Calculations on SrAlGeH (P3m1) ((10-10) plane strained biaxially by +2%) with SevenNet-0 (machine-learned potential) yield a mean atomic volume of 20 A^3/atom.

Calculations on V4O9 (Pnma) (+0.5% uniaxial strain along [010]) with r2SCAN yield a mean atomic volume of 12 A^3/atom. As measured, unstrained V4O9 (Pnma) has a volume of 11.76 Å³/atom (diffraction).

With r2SCAN, we obtain for Ta5Ga3 (I4/mcm) ((110) plane strained biaxially by -0.8%) a mean atomic volume of 16 A^3/atom.

Calculations on C8H8N2Se2 (C2/c) (at 3 GPa) with evGW0@PBEsol yield a calculated Eg (direct) of 2.442 eV.

With r2SCAN, we obtain for VNi7 (P-6m2) a compression modulus of 235 GPa.

With PBEsol, we obtain for InGa3PSb3 (Amm2) ((100) plane strained biaxially by -3%) (remark: doubtful) an Im(ñ) at 589 nm of 1.568.

Calculations on CrN (I4/mmm) (-1% biaxial strain in the (110) plane) with MVS yield a net spin moment of 0.0 Bohr magnetons per atom.

With MS-PBEl, we obtain for VS2 (Fd-3m) a mean atomic volume of 18 A^3/atom.

Calculations on Ir2RhCu21 (P2/m) with HSE12 yield a calculated VBM–CBM gap of 0.0 eV.

Calculations on Cu2FeSiS4 (Pmn21) (spins up-up-down-down) with PBEsol yield a maximum atom-resolved spin moment of 3.028 μB. When Cu2FeSiS4 (Pmn21) is measured, the ordered moment is 2.9 μB (for Fe, give or take 0.1, at 2 K, by neutron diffraction, on a powder).

With optB88-vdW, we obtain for Li4NCl (R-3m) ((10-10) plane strained biaxially by -1.5%) a mean atomic volume of 12 A^3/atom.

Calculations on C2Cl16Si6 (P-1) with revPBE0 yield a calculated Eg (direct) of 6.846 eV.

With PET-OMat-S (machine-learned potential), we obtain for WAu5 (Cmmm) a compression modulus of 160 GPa.

With PBEsol, we obtain for Hf3PN (Cmcm) a formation energy from the elements of -1.5 eV/atom.

Calculations on CTe2 (Pbcn) (+0.8% biaxial strain in the (001) plane) with HSE06+D3 yield a calculated VBM–CBM gap of 1.7 eV.

Calculations on Sc2LiAgS4 (Ima2) with r2SCAN yield a reciprocal of the direction-averaged inverse hole effective mass of 0.702 mₑ.

With r2SCAN, we obtain for Hf5Mo4 (P-3m1) an elastic constant C33 of 242.6 GPa, an elastic constant C44 of 48.20 GPa, a polycrystalline Poisson's ratio ν (Hill average) of 0.340, an aggregate compressional wave velocity VP of 4.186 km/s, a transverse wave speed cT in a polycrystalline solid of 2.059 km/s and a Debye characteristic temperature from elastic data of 258.8 K.

Calculations on Co5Ni7 (C2/m) with PBEsol yield a mean atomic volume of 10 A^3/atom.

Calculations on HfSnS2Se2 (Cm) with r2SCAN+D3(BJ) (remark: doubtful: the gap is so narrow that the bands may be crossed or inverted) yield a calculated Eg (direct) of 0.649 eV.

With PBEsol, we obtain for Cr2Cu5Ni (I4/mmm) an elastic constant C13 of 138.7 GPa, an elastic constant C33 of 196.1 GPa, an elastic constant C44 of 99.66 GPa, a maximum atom-resolved spin moment of 3.183 μB, a polycrystalline Poisson's ratio ν (Hill average) of 0.332 and an aggregate compressional wave velocity VP of 5.349 km/s.

Calculations on HgMnCl6 (C2/m) with LDA yield a net spin moment of 0.4 Bohr magnetons per atom.

With PBEsol, we obtain for ZnIn4P4Se (R3m) ((0001) plane strained biaxially by +0.8%) a conduction-band effective mass of 0.05 mₑ.

With TM, we obtain for WTi2Si2C5 (R3m) (at 10 GPa) a calculated VBM–CBM gap of 0.0 eV.

With r2SCAN, we obtain for CoNi3Si2 (P-6m2) a formation energy from the elements of -0.4 eV/atom.